The (110) surface of Pt₂Pd₃Cu (P4/mmm) (3.9 Å film) was studied in PET-MAD-S 1.6 (machine-learned potential), where its surface energy γ equals 1.9 J/m2.
The (112̄0) surface of lithium chloride (LiCl) (P6₃/mmc) (10.6 Å film) was studied in PBEsol+D3(BJ), where its EA equals 1.9 eV.
The (101̄0) surface of cadmium cyanamide (CdCN₂) (R3̄m) (6.1 Å film) was studied in DFT-LDA, where its ionisation energy equals 5.5 eV.
Within WC, the (110) surface of Sc₂ZrPd (P4/mmm) (11.6 Å film) (remark: doubtful: it includes the strain energy of another functional's geometry) is found to have a surface energy γ of 1.4 J/m2.
Within DFT-LDA, ZrSe2Br2 (C2/m) is found to have a calculated largest gap near E_F of 1.104 eV and a calculated energy gap between occupied and unoccupied states of 1.104 eV.
Within r²SCAN, the neutral In(La) defect (next to 2 In and 10 La) in La₇In (Fm3̄m) (32-atom cell, La-rich) is found to have a formation energy of 0.5 eV.
Within r2SCAN+D3(BJ), Sb₄As₂Te₃S (Cm) is found to have a near-Fermi-level density of states (DOS, window half-width ≈ 0.4 eV) of 0.110 states/eV per atom and an E_mix (ref. Sb₂AsS₂ and Sb₂AsTe₂, both C2/m) of 10.74 meV atom⁻¹.
cadmium metastannate (CdSnO₃) (Pnma) was studied in r2SCAN+D3(BJ), where its calculated largest gap near E_F equals 1.688 eV and its calculated energy gap between occupied and unoccupied states equals 1.688 eV. When CdSnO3 (Pnma) is measured, the band gap is 3.0 eV (powder).
Within r²SCAN, a neutral O interstitial in Zr2Ti3C5 (R-3m) (40-atom cell) is found to have a max. displacement of host atoms of 0.254 Å.
Within GGA-PBEsol, the (001) surface of HfWS₄ (P2₁) (11.7 Å film) is found to have a surface energy γ of 0.8 J/m2.
Within GGA-PBEsol, Sr₄Pd₈Bi₃Sb (Fmm2) is found to have an average volume per atom of 24 Å^3/atom.
Within GGA-PBEsol, Ba₂AlSiP (P2₁/m) is found to have a lowest optical-branch frequency at the BZ center (negative for an imaginary mode) of 49.90 1/cm.
Co2AgSb4 (C2/m) was studied in MVS, where its near-Fermi-level density of states (DOS, window half-width ≈ 0.4 eV) equals 0.442 states/eV per atom.
Within DFT-LDA, the neutral Vac(Cl) defect (site 3 of 3) in RbCrCl₃ (C2/c) (40-atom cell) (remark: not the ground state) is found to have a M_tot per cell of 33 μ_B and a maximum atom-resolved spin moment of 4.202 μ_B.
Within HISS, the neutral Mgᵢ defect in MgPt₆Bi (P4/mmm) (32-atom cell) is found to have a near-Fermi-level density of states (DOS, window half-width ≈ 0.4 eV) of 0.324 states/eV per atom.
Within HISS, the C(N) defect (site 2 of 3) in Nb₂MoN₃ (P6̄m2) (1 in 24) (remark: doubtful: the cell isn't fully relaxed) is found to have a near-Fermi-level density of states (DOS, window half-width ≈ 0.4 eV) of 0.282 states/eV per atom.
Within GGA-PBEsol, Pd₃AgZn (C2/m) (remark: without LO-TO splitting) is found to have a top zone-centre optical mode of 228 1/cm.
The neutral Crᵢ defect in SrCr₂As₂ (I4/mmm) (25-atom cell, from the pure elements) was studied in PET-OMat-S (machine-learned potential) (remark: not the ground state), where its formation energy equals 2.4 eV.
The Ge(As) defect (site 2 of 2) in a sheet of arsenic trioxide (As₂O₃) (1 in 8) was studied in DFT-LDA, where its ionisation energy equals 5.7 eV.
Within HISS+SOC, the (100) surface of LaRhSn₃ (I4mm) (7.1 Å film) is found to have a WF of 4.2 eV.
Within r²SCAN, Au substituting for Pt (site 1 of 3) in Pt3Ni2CuAl9 (P3m1) (1 in 9) is found to have a substitution energy of 1.6 eV.
Within r2SCAN+SOC, the Cu(Ru) defect in marcasite-type ruthenium dinitride (1 in 8) is found to have a near-Fermi-level density of states (DOS, window half-width ≈ 0.4 eV) of 0.407 states/eV per atom.
Within evGW@r2SCAN, zinc hexafluorotitanate (ZnTiF₆) (P3̄1c) is found to have a calculated largest gap near E_F of 10.72 eV and a calculated energy gap between occupied and unoccupied states of 10.72 eV.
Within SG4, the Ge(Pt) defect in L11 PtCu (1 in 16) is found to have a near-Fermi-level density of states (DOS, window half-width ≈ 0.4 eV) of 0.531 states/eV per atom.
The neutral Geᵢ defect in Zr₅TaGe₄ (P4/m) (30-atom cell, from the pure elements) was studied in r²SCAN, where its formation energy equals 0.3 eV.
The (100) surface of InMnF₃ (Ama2) (6.1 Å film) was studied in r²SCAN (remark: not the ground state), where its magnetic moment per atom equals 1.0 μ_B/atom.
The (100) surface of TiNb4 (C2/m) (20.2 Å film) was studied in WC (remark: doubtful: it includes the strain energy of another functional's geometry), where its surface energy γ equals 2.6 J/m2.
The neutral Pt(In) defect (next to 12 Pt) in Pt₁₁In₅ (P2/m) (32-atom cell, Pt-rich) was studied in r²SCAN, where its formation energy equals 0.7 eV.
The neutral Cr(Cd) defect in CdCrF₆ (R3̄) (32-atom cell) was studied in r²SCAN, where its M_tot per cell equals 12 μ_B and its maximum atom-resolved spin moment equals 2.586 μ_B.
Within HSE, the neutral Vac(Tc) defect (6-fold site) in C14 Laves phase ScTc₂ (P6₃/mmc) (36-atom cell) is found to have a near-Fermi-level density of states (DOS, window half-width ≈ 0.4 eV) of 0.695 states/eV per atom.
Within GGA-PBEsol, the Fe(Nb) defect (5-fold site) in γ-Nb₄N₃ (1 in 20) is found to have a substitution energy of 2.4 eV.
The (100) surface of CsAgCdTe₂ (I4̄m2) (6.8 Å film) was studied in r²SCAN, where its calculated minimum vertical band gap equals 1.006 eV.